formula & symmetry & theory & calculated VBM–CBM gap [eV] & lab value \\
\hline
PbThO3 & P21/m, No. 11 & DFT (r2SCAN) & 3.09 & - \\
CsRbSn2I6 & P63/mmc, No. 194 & r2SCAN+rVV10 & 1.41 & Cs0.5Rb0.5SnI3 (alloy, Pnma): band gap = 1.5 eV (film, photoluminescence peak) \\
Zr2InC MAX phase & - & DFT (r2SCAN) & 0.00 & - \\
Na2TiPoO6 & R-3, No. 148 & DFT (r2SCAN) & 1.17 & - \\
Cs5Ni4O9 & Imm2 & DFT (r2SCAN) & 1.03 & - \\
C5H2N3Cl & P1, No. 1 & r2SCAN+D4 & 3.29 & - \\
Ag2O (silver oxide) & Fd-3m, No. 227 & DFT-PBE & 0.00 & Ag2O (Pn-3m): band gap = 1.2 eV \\
La2CeAs3 & P-3m1, No. 164 & hybrid DFT (HSE06) & 0.00 & - \\